HfSnO4 in Cmmm by DFT-HSE06 -> calculated energy gap 4.09 eV
CuPt-ordered InGaAs2 in R3m, +2.4% biaxial strain in the (0001) plane by PET-OMat-S (machine-learned potential) -> E_strained − E_unstrained 10.65 meV/atom, avg. in-plane stress (+ = tension) 2.566 GPa
Ta3HfC4 in Pm-3m, #221 by DFT-PBE -> cell volume per atom 11.5 A^3/atom
Hf2SrBaO6 in P4/mmm, #123, -3% (110) biaxial strain by HSE06@PBE -> calculated energy gap 5.23 eV
Ga4N3As in Pmm2 by GFN1-xTB (tight binding) -> cell volume per atom 15.2 A^3/atom
CsCl-type CsI in Pm-3m by MS2 -> calculated energy gap 4.56 eV [experiment: band gap 6.2 eV]
ordered Sn0.1Si0.4Ge0.5 in Cm, #8 by SevenNet-0 (machine-learned potential) -> formation energy 0.01 eV atom⁻¹
CrOBr, 2D slab by DFT-PBE -> ionization potential 5.21 eV
otavite (CdCO3) in R-3c, +4.5% biaxial strain in the (0001) plane, other dimensions held by MS2 -> electron effective mass m* 0.51 m_e
HfVO4 in Cmmm by DFT-r2SCAN -> highest spin moment of any atom 1.019 μB
Si2N2O in Cmc21, at 20 GPa by DFT-PBEsol -> cell volume per atom 9.9 A^3/atom [experiment: Si2N2O (Cmc21) at ambient pressure: volume 11.82 Å³/atom (diffraction)]
TiZrLaKO6 in P2/m, #10 by DFT-PBE -> G_VRH 92.69 GPa, aggregate Young's modulus Y (VRH) 233.3 GPa